Computed values

## BaNiF4 in Cmc21
r2SCAN+U results
E<sub>f</sub>: -3.27 eV per atom

## ZrCu<sub>2</sub>Si<sub>2</sub> in #139
r²SCAN results
E<sub>f</sub>: -0.50 eV per atom

## ScIrGe in #62
r²SCAN results
E<sub>f</sub>: -1.03 eV per atom

## Y<sub>2</sub>Au<sub>2</sub>Sn in #136
r²SCAN results
E<sub>f</sub>: -0.92 eV per atom

## zinc blende ZnTe
r²SCAN results
E<sub>f</sub>: -0.57 eV per atom
expt.: formation enthalpy -117.6 kJ/mol

## La<sub>2</sub>Sb in #139
r2SCAN+rVV10 results
E<sub>f</sub>: -1.09 eV per atom
expt.: formation enthalpy -293.8 kJ/mol (300 K, direct-reaction isoperibol calorimetry)

## Bi2Ga2Al2O9 in Pbam
r2SCAN+U results
E<sub>f</sub>: -2.33 eV per atom

## IrTe6I3 in R-3c
HSE06+D3 results
E<sub>f</sub>: -0.21 eV per atom